DFT results

Task: estimate the PBE result for rock-salt ScN.
Answer: Poisson's ratio (Voigt–Reuss–Hill average) 0.190, aggregate compressional wave velocity V<sub>P</sub> 9.788 km/s, polycrystalline transverse sound velocity 6.059 km/s and Debye temperature derived from elastic moduli 881.9 K
As measured, it has a Debye temperature of 721 K.

Q: What does PET-OMAD-S (machine-learned potential) give for rock-salt KBr [Fm-3m]?
A: The cell volume per atom is 35.1 Å³/atom.
Experiment gives KBr (Fm-3m) a volume of 35.69 Å³/atom (diffraction).

Q: What does HSE06@PBE give for dolomite CaMgC<sub>2</sub>O<sub>6</sub> [R-3]?
A: The calculated bandgap is 7.27 eV.

Q: What does PBEsol give for D022 NbAl3 [I4/mmm] (-2% uniaxial strain along [110]) (remark: without LO-TO splitting)?
A: The highest optical phonon frequency at Γ is 393 cm⁻¹.